Ni3 P4 Ru3 (#25), uniaxial strain ε = +0.8% along [001] by MACE-MPA-0 (machine-learned potential) → mean atomic volume 12.8 Å³ per atom
BaCaTi2O6 (P4/mmm), +0.5% biaxial strain in the (001) plane by DFT (PBEsol) → mean atomic volume 12.0 Å³ per atom
B1 indium nitride by WC → mean atomic volume 12.6 Å³ per atom; vs lab value: InN (P63mc): volume = 15.39 Å³/atom (diffraction)
Al1 B3 N3 P1 (#25), at a pressure of 3 GPa by PBE+D3(BJ) → mean atomic volume 10.7 Å³ per atom